- Ag3NbSTe3 (space group R3m): DFT-PBEsol volume 29.5 Å³ per atom
- β-AgAlO2(0 1 0) slab, 3.4 Å thick film: HSE06@PBE calculated band gap 3.00 eV [expt.: bulk AgAlO2 (Pna21): band gap 2.8 eV (powder)]
- Cu3Sn (space group P63/mmc), neutral V(Cu) defect, Sn-rich environment, 24 atoms per supercell: DFT (r2SCAN) formation energy 0.44 eV
- Hf2N3Zr2 (space group R3m), neutral V(N) defect (next to 6 Zr), (0001) biaxial strain ε = -0.8% (indexed on the ordered crystal's axes), 28 atoms per cell, elemental reference states: DFT-PBE formation energy 3.19 eV
- RbKCl2 (space group R-3m), (11-20) surface, 9.0 Å film: PBE+D3(BJ) ionization potential 5.75 eV
- ordered Zr0.5Ti0.5N(1 1 0) slab (space group P4/mmm), 4.5 Å thick film: DFT-PBE work function 2.50 eV
- RhCuAl4 (space group I422), Au substituting for Rh, 1 in 4: DFT-PBEsol lattice constant a 6.046 Å, lattice constant c 4.953 Å, mean distance from the doped site to its 10 nearest neighbours 2.624 Å, change in volume per atom 1.400 %
- AlBi3O6 (space group R3): SevenNet-l3i5 (machine-learned potential) volume 14.5 Å³ per atom
- 4H-Ag(0001) slab, 11.7 Å thick film: PBE+D2 (remark: doubtful: it includes the strain energy of another functional's geometry) surface energy 1.39 J/m² [expt.: Ag (phase not stated): mean surface energy 1.12 J/m² (at melting point)]
- Ba3Sr (space group Fm-3m): DFT (r2SCAN) volume 62.5 Å³ per atom
- rutile O2V (space group P42/mnm): DFT-PBEsol (remark: doubtful) formation energy -2.45 eV per atom [expt.: formation enthalpy -713 kJ/mol (tetragonal)]
- CaMoO4, thin (001)-oriented layer, thickness ≈ 8 Å, S substituted for the outermost O: DFT (LDA) ionization potential 6.68 eV
- N2NbZr (space group P3m1), neutral V(Zr) defect, supercell size: 36 atoms: DFT-PBEsol density of states within about 0.4 eV of the Fermi level 0.305 states/eV per atom
- rutile GeO2 (space group P42/mnm), Fe substituting for Ge, 12.5% Fe: hybrid DFT (HSE06) calculated widest gap near the Fermi level 2.096 eV, calculated gap between filled and empty levels 2.096 eV, net spin moment of the cell 2 μB, largest spin moment on one atom 1.751 μB [expt.: undoped GeO2 (rutile, P42/mnm): optical gap 5.35 eV (direct-allowed transition)]
- ordered Cd0.2Zn0.8S (space group R3m): DFT-PBEsol lattice constant a 3.842 Å, lattice constant c 47.58 Å, density 4.377 g/cm³, mean distance to the nearest neighbour 2.336 Å, shortest distance between two atoms 2.312 Å
- Cd2F6Hg (space group Immm): HSE06@PBE calculated smallest direct gap 4.006 eV